First-principles data

compound & symmetry & system & experiment & method & remark & result \\
\hline
tetragonal B1 Co1 La1 N1 & P4/nmm, no. 129 & (100) surface, t_film = 9.2 Å & - & LDA & doubtful: it includes the strain energy of another functional's geometry & surface energy σ 2.13 J/m2 \\
tetragonal Pd1 Zn3 & I4/mmm, no. 139 & (100) surface, t_film = 3.8 Å & - & optB88-vdW & - & work function Φ 4.23 eV \\
monoclinic Al4 As3 In1 P2 & Cm, no. 8 & - & - & SCAN+rVV10 & doubtful: it includes the strain energy of another functional's geometry & formation energy per atom -0.57 eV atom⁻¹ \\
Ga2SeS & - & As substituting for S in a sheet, 1 in 8 & - & PBEsol+D3 & - & CBM depth below vacuum 5.32 eV \\
trigonal Se7 Ta1 Te1 W3 & P3m1, no. 156 & molybdenum on the tungsten site (site 1 of 3), 16.7% Mo doping & - & LDA & - & net μ_spin per cell 0.001 Bohr magnetons; largest atomic spin magnetic moment 0.001 Bohr magnetons \\
B2 MnPd & Pm-3m & Cr substituting for Mn, 1 in 16 & - & MS-B86bl & - & DOS within ~0.4 eV of EF 0.513 states/eV per atom; spin polarization ratio near the Fermi energy -5.47 %; net μ_spin per cell 0.269 Bohr magnetons; largest atomic spin magnetic moment 4.139 Bohr magnetons \\
tetragonal Nb1 Pd2 & I4/mmm, no. 139 & - & - & mBEEF & - & calculated band gap Eg 0.00 eV \\
stannite Cu₂HgSnTe₄ & - & molybdenum on the copper site, 1 out of 8 & - & vdW-DF-C09 & - & calculated highest occupied to lowest unoccupied eigenvalue gap 0.000 eV \\
tetragonal B1 Nb1 V1 & I4/mmm, no. 139 & (100) surface, t_film = 9.9 Å & - & optB88-vdW & - & work function Φ 3.75 eV \\
tetragonal Ge3 Sr1 & I4/mmm, no. 139 & - & - & optB88-vdW & - & DOS within ~0.4 eV of EF 0.423 states/eV per atom \\
Mn6CN2 & P-31m & P substituting for N, 1 in 6 & - & PBEsol+DMFT & - & max. long-lived d moment (PM state) 2.618 Bohr magnetons; largest instantaneous d-electron local moment 3.063 Bohr magnetons \\
TaNb8 & I4/mmm & - & - & SevenNet-l3i5 (machine-learned potential) & - & volume 18.3 Å³/atom \\
trigonal C1 Mo1 N1 Ti1 & P3, no. 143 & neutral carbon vacancy, 36-atom supercell, referenced to the pure elements & - & PET-OMAD-S (machine-learned potential) & - & ΔEf -0.33 eV \\
tetragonal ordered Ga₀.₂₅Al₀.₇₅As & I-42m, no. 121 & cadmium on the aluminum site (site 1 of 2), 1 out of 12 & undoped Ga0.25Al0.75As (alloy, F-43m): band gap = 2.0 eV (300 K, indirect, Schottky barrier photoresponse) & PBEsol & - & calculated maximum bandgap in the neighbourhood of the Fermi energy 1.166 eV; calculated highest occupied to lowest unoccupied eigenvalue gap 0.000 eV \\
orthorhombic ordered Ni₂Ge₀.₅Si₀.₅ & Pmn2₁, no. 31 & - & - & HSE06 & doubtful: it includes the strain energy of another functional's geometry & formation energy per atom -0.46 eV atom⁻¹ \\
orthorhombic Al3 Au2 Hf1 Pt1 Zr2 & Amm2, no. 38 & - & - & vdW-DF-C09 & - & DOS within ~0.4 eV of EF 0.436 states/eV per atom \\
tetragonal Ge2 Ru2 Y1 & I4/mmm, no. 139 & (100) surface, t_film = 4.2 Å & - & BEEF-vdW & doubtful: it includes the strain energy of another functional's geometry & surface energy σ 1.73 J/m2 \\
Ruddlesden-Popper Sr₂TiO₄ & I4/mmm, no. 139 & selenium on the oxygen site (next to 1 Ti), 5% Se doping & undoped Sr2TiO4 (K2MgF4-type layered perovskite, I4/mmm): band gap = 3.46 eV (powder, diffuse reflectance spectroscopy) & HSE06 & - & calculated maximum bandgap in the neighbourhood of the Fermi energy 2.881 eV; calculated highest occupied to lowest unoccupied eigenvalue gap 2.881 eV \\
monoclinic Cd7 Mg1 Se3 Te5 & Cm, no. 8 & neutral tellurium vacancy (site 1 of 4), 32-site supercell & - & HSE06 & - & calculated maximum bandgap in the neighbourhood of the Fermi energy 1.740 eV; calculated highest occupied to lowest unoccupied eigenvalue gap 1.740 eV \\
trigonal Al3 As2 B3 P4 & P3m1, no. 156 & neutral arsenic-on-boron antisite defect (next to 3 As and 1 P), 48-atom supercell, referenced to the pure elements & - & r2SCAN & doubtful & ΔEf 2.09 eV \\
rhombohedral Cl6 Li1 Nb1 & R-3, no. 148 & tungsten on the niobium site, 1 out of 4 & - & TPSS & - & calculated maximum bandgap in the neighbourhood of the Fermi energy 1.905 eV; calculated highest occupied to lowest unoccupied eigenvalue gap 0.000 eV \\
tetragonal ordered Mg₀.₅Zn₀.₅Zr₂ & P4/mmm, no. 123 & hafnium on the zirconium site (next to 4 Mg and 8 Zr), 1 out of 16 & - & MACE-MPA-0 (machine-learned potential) & doubtful: it relaxed to a cell whose proportions differ from the given one's by over 8% & substitutional energy 0.06 eV \\
cubic Al12 W1 & Im-3, no. 204 & rhodium on the tungsten site, 1 out of 4 & - & MS0 & doubtful: it includes the strain energy of another functional's geometry & substitutional energy -1.91 eV \\
Zr2Ru12Si7 & P-6 & Hf substituting for Zr (18-fold site), 1 in 4 & - & vdW-DF3-opt2 & doubtful: it includes the strain energy of another functional's geometry & substitutional energy 0.30 eV \\